{"formula": "CsKNa2Te2", "sg": "P4mm", "xc": "PET-OMat-S (machine-learned potential)", "formation energy [eV per atom]": -1.02}
{"formula": "rhombohedral Cs₃SbTe₃", "sg": "R3m", "xc": "MGGAC", "remark": "doubtful", "hole mass (harmonic mean over directions) [m_e]": 1.222}
{"formula": "monoclinic AlAsGa₃N₃", "sg": "Cm", "xc": "r²SCAN", "formation energy [eV per atom]": -0.46}
{"formula": "1T-HfS₂", "sg": "P3̄m1", "case": "ε_[112̄0] = -4.5%, uniaxial", "xc": "BEEF-vdW", "volume [Å³ per atom]": 23.4}
{"formula": "monoclinic Li₂SSe₃SiSr", "sg": "Cm", "xc": "MACE-MPA-0 (machine-learned potential)", "bulk modulus [GPa]": 42}
{"formula": "MgCdZn2S4", "sg": "P-42m", "xc": "r2SCAN+D4", "mean electronic relative permittivity": 4.987, "long-wavelength refractive index (mean over directions)": 2.233, "birefringence (extraordinary less ordinary index)": -0.001}
{"formula": "tetragonal Ag₂GaGeSr", "sg": "I4mm", "xc": "LDA", "volume [Å³ per atom]": 20.4}
{"formula": "cubic AgBC₄N₄", "sg": "P4̄3m", "case": "[111] axis strained by +2.25%, remaining dimensions unchanged", "xc": "RS-DDH", "calculated band gap [eV]": 8.23}
{"formula": "BeGaAlTe4", "sg": "I-4", "case": "+1.6% biaxial strain in the (001) plane, other dimensions held", "xc": "HSE", "mean distance to the nearest neighbour [Å]": 2.536, "shortest distance from Te to its first shell of neighbours [Å]": 2.490, "longest distance from Te to its first shell of neighbours [Å]": 2.655}
{"formula": "rhombohedral O₁₂Sc₆W", "sg": "R3̄", "observed": "volume = 11.66 Å³/atom (diffraction)", "xc": "r2SCAN+rVV10", "volume [Å³ per atom]": 11.2}
{"formula": "hexagonal HfSTe", "sg": "P6̄m2", "xc": "r2SCAN+rVV10", "density of states within about 0.2 eV of the Fermi level [states/eV per atom]": 0.353}
{"formula": "rhombohedral IO₃Rb", "sg": "R3m", "case": "cell parameters taken from CsIO₃", "observed": "unstrained IO3Rb (R3m): band gap = 4.0 eV (powder)", "xc": "evGW0@r2SCAN", "calculated smallest direct gap [eV]": 5.808}
{"formula": "cubic CuLa₂Pd", "sg": "Fm3̄m", "xc": "MACE-MPA-0 (machine-learned potential)", "formation energy [eV per atom]": -0.45}
{"formula": "chalcopyrite InLiS₂", "observed": "InLiS2 (Pna21): refractive index = 2.2344 (single crystal, at 650 nm, greatest principal value, as-grown)", "xc": "GGA-PBEsol", "lowest optical phonon at the zone centre (negative if imaginary) [cm⁻¹]": 82.64, "mean electronic relative permittivity": 5.133, "long-wavelength refractive index (mean over directions)": 2.266, "birefringence (extraordinary less ordinary index)": 0.069}
{"formula": "GaAlPSb", "sg": "Pmm2", "case": "+3% biaxial strain in the (010) plane, other dimensions held", "xc": "PET-MAD-S 1.6 (machine-learned potential)", "energy relative to the unstrained cell [meV/atom]": 19.06, "mean in-plane stress, positive in tension [GPa]": 3.916}
{"formula": "hexagonal Br₆Ca₂Sr", "sg": "P6̄2m", "xc": "GGA-PBEsol", "calculated smallest direct gap [eV]": 3.729}
{"formula": "tetragonal FePdSc₂", "sg": "P4/mmm", "xc": "GGA-PBEsol", "formation energy [eV per atom]": -0.55}
{"formula": "monoclinic Ni₂O₇PV", "sg": "Cm", "xc": "OFR2", "magnetic moment [μB per atom]": 0.36}
{"formula": "Ba2LuBiO6", "sg": "Fm-3m", "xc": "GGA-PBEsol", "static dielectric constant": 41.9}
{"formula": "L12 Pt3Ag", "sg": "Pm-3m", "xc": "r²SCAN", "mean Fermi velocity [10⁵ m/s]": 4.386}
{"formula": "tetragonal ordered In₀.₅Ga₀.₅Te", "sg": "I4/mcm", "xc": "LDA", "volume [Å³ per atom]": 28.1}
{"formula": "orthorhombic CuInNi", "sg": "Amm2", "xc": "HSE", "elastic Debye temperature [K]": 305.4}
{"formula": "tetragonal Li₂O", "sg": "P4₂/mnm", "xc": "r²SCAN", "calculated smallest direct gap [eV]": 4.215}
{"formula": "Sc2YAl2N5", "sg": "R3m", "case": "+3% biaxial strain in the (0001) plane, other dimensions held", "xc": "r²SCAN", "lowest optical phonon at the zone centre (negative if imaginary) [cm⁻¹]": 60.81}